TaAgCu4 [F-43m] by optB86b-vdW → mean atomic volume 13.3 A^3/atom
C$_8$H$_5$ClP$_4$ [P$\bar{1}$, no. 2] by rVV10 → mean atomic volume 14.0 A^3/atom
HP3-SiS$_2$ by PET-MAD-S 1.6 (machine-learned potential) → mean atomic volume 22.4 A^3/atom [measured: volume = 21.34 Å³/atom (diffraction)]
Rh$_5$Ni$_2$ [I4/mmm, no. 139], at 6 GPa by PET-OMat-S (machine-learned potential) → mean atomic volume 12.8 A^3/atom
ZrPd$_8$ [I4/mmm, no. 139], at 2 GPa by PET-MAD-S 1.6 (machine-learned potential) → mean atomic volume 15.4 A^3/atom
ZrNbO$_4$ [R$\bar{3}$m, no. 166] by r²SCAN → mean atomic volume 10.6 A^3/atom
RuO$_4$ [C2/c, no. 15], -1.5% uniaxial strain along [100] by MACE-MPA-0+D3(BJ) (machine-learned potential) → mean atomic volume 15.4 A^3/atom
PbSrNBr [R3m, no. 160] by LDA → mean atomic volume 22.6 A^3/atom
Sc$_3$Au$_2$Zn$_2$In$_2$ [Cm, no. 8] by r²SCAN → mean atomic volume 19.4 A^3/atom
Zn4S2SeTe [P3m1], -1% uniaxial strain along [0001] by r²SCAN → mean atomic volume 22.4 A^3/atom
Cs2RbKCd4P4 [C2/m], +2% biaxial strain in the (010) plane by PET-OMat-S (machine-learned potential) → mean atomic volume 33.0 A^3/atom
SiO2 [P212121] by non-SCC DFTB (tight binding) → mean atomic volume 13.5 A^3/atom [measured: volume = 15.57 Å³/atom (diffraction)]
Cs$_4$TaNb$_3$N$_8$ [P$\bar{4}$, no. 81] by GGA-PBEsol → mean atomic volume 20.6 A^3/atom
GaAl3P4 [Pmm2], -0.75% biaxial strain in the (100) plane by GGA-PBEsol → mean atomic volume 20.2 A^3/atom
famatinite Cu3SbS4 [I-42m], +1.6% uniaxial strain along [110] by PET-MAD-S 1.6 (machine-learned potential) → mean atomic volume 19.5 A^3/atom [measured: unstrained Cu3SbS4 (I-42m): volume = 19.55 Å³/atom (diffraction)]
Dy$_2$Pd$_3$ZnSi$_4$ [P$\bar{4}$m2, no. 115] by GGA-PBEsol → mean atomic volume 16.8 A^3/atom